{"compound": "VO2(R)", "method": "r2SCAN meta-GGA", "cell volume per atom [Å³ per atom]": 9.7, "experiment": "volume 9.77 Å³/atom (diffraction)"}
{"compound": "ScWAs3", "space_group": "Cm", "method": "PET-MAD, harmonic, on a structure that the potential relaxed and DFT didn't", "MLIP-predicted lowest ω_opt(Γ) (< 0 if imaginary) [cm⁻¹]": 14, "ω_max(Γ) (MLIP, no LO-TO splitting) [cm⁻¹]": 289, "lowest phonon frequency at cell-doubling wavevectors from a machine-learning potential (negative if imaginary) [cm⁻¹]": 6, "largest imaginary phonon frequency from a machine-learning potential (given as negative, 0 if none) [cm⁻¹]": 0, "MLIP maximum phonon frequency [cm⁻¹]": 298, "⟨ωph⟩ (ML potential) [cm⁻¹]": 167}
{"compound": "Fe3Co4B3", "space_group": "P63mc, #186", "method": "r2SCAN meta-GGA", "maximum local magnetic moment [μB]": 2.57, "μ_0M_s [T]": 1.56, "magnitude of the spin polarization at the Fermi level [%]": 35, "energy change from FM to the most stable non-FM ordering [meV per magnetic atom]": 108}
{"compound": "Zn3GaN3", "space_group": "Pmn21, #31", "method": "r2SCAN meta-GGA", "E_form [eV atom⁻¹]": -0.16}
{"compound": "Pd6Se", "space_group": "Pnma", "system": "(010) surface", "method": "r2SCAN meta-GGA", "surface energy per unit area [J/m2]": 0.97}
{"compound": "In2CrO3", "space_group": "P21/c, #14", "method": "r2SCAN+U", "ρ [g/cm^3]": 6.06, "ΔE vs. competing phases [meV atom⁻¹]": 69, "D(EF) [per eV per atom]": 0.04}
{"compound": "V3CS2", "space_group": "R-3m, #166", "method": "r2SCAN meta-GGA", "net magnetization [μB per atom]": 0.00}
{"compound": "zinc-blende CrN", "system": "(110) face", "method": "r2SCAN meta-GGA", "work function [eV]": 4.01}